We ran a calculation of effective masses (r2SCAN on HSE06's structure, without spin-orbit coupling) on Ba$_{2}$GaGeN (P2$_{1}$/m) and found that its minimum eigenvalue of the hole effective-mass tensor is 0.09 m₀, its maximum eigenvalue of the hole effective-mass tensor is 23.92 m₀, its splitting between the top two valence bands at the VBM is 0.58 eV, its minimum interband spacing to the next-higher band over near-edge electron states is 0.00 eV, its smallest energy separation to the next band among states near the valence band maximum is 0.40 eV and its direction-averaged effective mass of electrons or holes, whichever is heavier (r2SCAN) is 0.45 m₀.
When molybdenum diselenide (P6$_{3}$/mmc) is calculated with a calculation of effective masses (r2SCAN on HSE06+D3's structure, without spin-orbit coupling), the minimum eigenvalue of the hole effective-mass tensor is 0.69 m₀, the maximum eigenvalue of the hole effective-mass tensor is 1.36 m₀, the splitting between the top two valence bands at the VBM is 0.76 eV, the minimum interband spacing to the next-higher band over near-edge electron states is 0.73 eV and the smallest energy separation to the next band among states near the valence band maximum is 0.24 eV. Experimentally, MoSe2 (P63/mmc) has a hole mass of 0.6 m_e (monolayer, 80 K, micro-ARPES).
We ran a calculation of effective masses (r2SCAN on HSE06's structure, without spin-orbit coupling) on Ba$_{2}$BiScO$_{6}$ (Fm$\bar{3}$m) and found that its minimum eigenvalue of the hole effective-mass tensor is 2.02 m₀, its maximum eigenvalue of the hole effective-mass tensor is 2.02 m₀, its splitting between the top two valence bands at the VBM is 0.00 eV, its minimum interband spacing to the next-higher band over near-edge electron states is 2.95 eV and its smallest energy separation to the next band among states near the valence band maximum is 0.00 eV.
We ran a calculation of effective masses (r2SCAN on HSE06's structure, without spin-orbit coupling) on YAgS$_{2}$ (I4$_{1}$md) and found that its minimum eigenvalue of the hole effective-mass tensor is 0.44 m₀, its maximum eigenvalue of the hole effective-mass tensor is 4.23 m₀, its splitting between the top two valence bands at the VBM is 0.00 eV, its minimum interband spacing to the next-higher band over near-edge electron states is 0.30 eV and its smallest energy separation to the next band among states near the valence band maximum is 0.00 eV.
We ran r2SCAN+D4 on W$_{2}$MoSe$_{4}$S$_{2}$ (P3m1) and found that its minimum eigenvalue of the hole effective-mass tensor is 0.50 m₀, its splitting between the top two valence bands at the VBM is 0.21 eV and its average in-plane hole effective mass is 0.50 m₀.
We ran a calculation of effective masses (r2SCAN on HSE06's structure, without spin-orbit coupling) on ZnBe$_{2}$Se$_{3}$ (Imm2) and found that its minimum eigenvalue of the hole effective-mass tensor is 0.24 m₀, its maximum eigenvalue of the hole effective-mass tensor is 5.58 m₀, its splitting between the top two valence bands at the VBM is 0.16 eV, its minimum interband spacing to the next-higher band over near-edge electron states is 0.81 eV and its smallest energy separation to the next band among states near the valence band maximum is 0.10 eV.
We ran a calculation of effective masses (r2SCAN on HSE06's structure, without spin-orbit coupling) on CsNaO (P4/nmm) and found that its minimum eigenvalue of the hole effective-mass tensor is 3.19 m₀, its splitting between the top two valence bands at the VBM is 0.00 eV, its minimum interband spacing to the next-higher band over near-edge electron states is 1.53 eV and its smallest energy separation to the next band among states near the valence band maximum is 0.00 eV.
When MgGa2SiN4 (I-42m) is calculated with a calculation of effective masses (r2SCAN on HSE06's structure, without spin-orbit coupling), the minimum eigenvalue of the hole effective-mass tensor is 0.83 m₀, the maximum eigenvalue of the hole effective-mass tensor is 1.64 m₀, the splitting between the top two valence bands at the VBM is 0.66 eV, the minimum interband spacing to the next-higher band over near-edge electron states is 0.55 eV and the smallest energy separation to the next band among states near the valence band maximum is 0.48 eV.